PtGeS (#29) was studied in PET-MAD-S 1.6 (machine-learned potential), where its mean phonon thermal conductivity κph at a temperature of 300 K equals 23.80 W m-1 K-1 and its directionally averaged lattice thermal conductivity at 300 K without isotope scattering equals 24.63 W m-1 K-1. magnesium telluride (#166) was studied in PET-MAD-S 1.6+D3(BJ) (machine-learned potential), where its mean phonon thermal conductivity κph at a temperature of 300 K equals 6.934 W m-1 K-1, its basal-plane (⊥ c) lattice thermal conductivity at T = 300 K equals 9.572 W m-1 K-1, its phonon thermal conductivity along the c-axis at 300 K equals 1.659 W m-1 K-1 and its directionally averaged lattice thermal conductivity at 300 K without isotope scattering equals 7.125 W m-1 K-1. As measured, unstrained ZnO (P63mc) has a thermal conductivity of 0.6 W/(cm K) and a thermal conductivity of 55 W/(m K) (along c, 295 K, time-domain thermoreflectance). As measured, unstrained ZnO (wurtzite, P63mc) has a thermal conductivity of 60 W/(m K) (in the basal plane). Within PET-OMat-S+D3(BJ) (machine-learned potential), wurtzite zinc oxide ([0001]–[11-20] shear strain: +3%) is found to have a mean phonon thermal conductivity κph at a temperature of 300 K of 43.79 W m-1 K-1, a basal-plane (⊥ c) lattice thermal conductivity at T = 300 K of 41.81 W m-1 K-1, a phonon thermal conductivity along the c-axis at 300 K of 47.75 W m-1 K-1 and a directionally averaged lattice thermal conductivity at 300 K without isotope scattering of 48.65 W m-1 K-1. Measurements on unstrained In0.5Ga0.5As (alloy, F-43m) find a thermal conductivity of 0.05 W/(cm K) (polycrystal, lattice part, minimum of the alloy series). CuAu-type In0.5Ga0.5As (uniaxial strain ε = +1% along [001]) was studied in r2SCAN meta-GGA, where its mean phonon thermal conductivity κph at a temperature of 300 K equals 21.35 W m-1 K-1, its basal-plane (⊥ c) lattice thermal conductivity at T = 300 K equals 21.89 W m-1 K-1, its phonon thermal conductivity along the c-axis at 300 K equals 20.28 W m-1 K-1 and its directionally averaged lattice thermal conductivity at 300 K without isotope scattering equals 21.47 W m-1 K-1. Mg2ZnO3 (#63) was studied in PET-OMat-S (machine-learned potential), where its mean phonon thermal conductivity κph at a temperature of 300 K equals 19.01 W m-1 K-1 and its directionally averaged lattice thermal conductivity at 300 K without isotope scattering equals 19.48 W m-1 K-1. MgZn2O3 (#156) (+1% (0001) biaxial strain) was studied in r2SCAN meta-GGA, where its mean phonon thermal conductivity κph at a temperature of 300 K equals 36.58 W m-1 K-1, its basal-plane (⊥ c) lattice thermal conductivity at T = 300 K equals 40.52 W m-1 K-1, its phonon thermal conductivity along the c-axis at 300 K equals 28.71 W m-1 K-1 and its directionally averaged lattice thermal conductivity at 300 K without isotope scattering equals 39.35 W m-1 K-1. ordered In0.5Ga0.5N (#166) (at 1.5 GPa) was studied in r2SCAN meta-GGA, where its mean phonon thermal conductivity κph at a temperature of 300 K equals 7.082 W m-1 K-1, its basal-plane (⊥ c) lattice thermal conductivity at T = 300 K equals 6.534 W m-1 K-1, its phonon thermal conductivity along the c-axis at 300 K equals 8.177 W m-1 K-1 and its directionally averaged lattice thermal conductivity at 300 K without isotope scattering equals 7.098 W m-1 K-1. Within PET-MAD-S 1.6+D3(BJ) (machine-learned potential), delafossite copper indium oxide (uniaxial strain ε = -0.5% along [0001]) is found to have a mean phonon thermal conductivity κph at a temperature of 300 K of 17.23 W m-1 K-1, a basal-plane (⊥ c) lattice thermal conductivity at T = 300 K of 14.68 W m-1 K-1, a phonon thermal conductivity along the c-axis at 300 K of 22.35 W m-1 K-1 and a directionally averaged lattice thermal conductivity at 300 K without isotope scattering of 17.56 W m-1 K-1. Within r2SCAN meta-GGA, Be2Cd2HgTe5 (#160) (remark: doubtful) is found to have a mean phonon thermal conductivity κph at a temperature of 300 K of 1.156 W m-1 K-1, a basal-plane (⊥ c) lattice thermal conductivity at T = 300 K of 1.492 W m-1 K-1, a phonon thermal conductivity along the c-axis at 300 K of 0.484 W m-1 K-1 and a directionally averaged lattice thermal conductivity at 300 K without isotope scattering of 1.170 W m-1 K-1. SrAl2Te4 (#97) was studied in PET-OMAD-S (machine-learned potential), where its mean phonon thermal conductivity κph at a temperature of 300 K equals 1.396 W m-1 K-1, its basal-plane (⊥ c) lattice thermal conductivity at T = 300 K equals 0.908 W m-1 K-1, its phonon thermal conductivity along the c-axis at 300 K equals 2.370 W m-1 K-1 and its directionally averaged lattice thermal conductivity at 300 K without isotope scattering equals 1.407 W m-1 K-1. Within PET-MAD-S 1.6 (machine-learned potential), ordered Ba0.25Sr0.75O (#221) (at 4 GPa) is found to have a mean phonon thermal conductivity κph at a temperature of 300 K of 5.883 W m-1 K-1 and a directionally averaged lattice thermal conductivity at 300 K without isotope scattering of 5.896 W m-1 K-1. Within GGA-PBEsol, Be3CdS4 (P-43m) is found to have a mean phonon thermal conductivity κph at a temperature of 300 K of 16.86 W m-1 K-1 and a directionally averaged lattice thermal conductivity at 300 K without isotope scattering of 17.40 W m-1 K-1. ordered Mg0.8Zn0.2O (#71) (at 6 GPa) was studied in PET-OMAD-S (machine-learned potential), where its mean phonon thermal conductivity κph at a temperature of 300 K equals 20.68 W m-1 K-1 and its directionally averaged lattice thermal conductivity at 300 K without isotope scattering equals 21.77 W m-1 K-1. In experiments on unstrained TiCoSb (F-43m), the thermal conductivity is 19 W/(m K) (polycrystal, 295 K). In experiments on unstrained TiCoSb (half-Heusler, F-43m), the thermal conductivity is 8.07 W/(m K) (300 K, lattice part, electronic part subtracted by Wiedemann-Franz law). Within PET-MAD-S 1.6 (machine-learned potential), half-Heusler titanium cobalt antimonide (+1.5% (001) biaxial strain) is found to have a mean phonon thermal conductivity κph at a temperature of 300 K of 22.18 W m-1 K-1, a basal-plane (⊥ c) lattice thermal conductivity at T = 300 K of 21.71 W m-1 K-1, a phonon thermal conductivity along the c-axis at 300 K of 23.12 W m-1 K-1 and a directionally averaged lattice thermal conductivity at 300 K without isotope scattering of 22.87 W m-1 K-1. Within PET-MAD-S 1.6 (machine-learned potential), Zn4Te3Se (P-43m) is found to have a mean phonon thermal conductivity κph at a temperature of 300 K of 16.13 W m-1 K-1 and a directionally averaged lattice thermal conductivity at 300 K without isotope scattering of 16.74 W m-1 K-1. Within GGA-PBEsol, thallium gallium diselenide (#31) is found to have a mean phonon thermal conductivity κph at a temperature of 300 K of 1.191 W m-1 K-1 and a directionally averaged lattice thermal conductivity at 300 K without isotope scattering of 1.197 W m-1 K-1.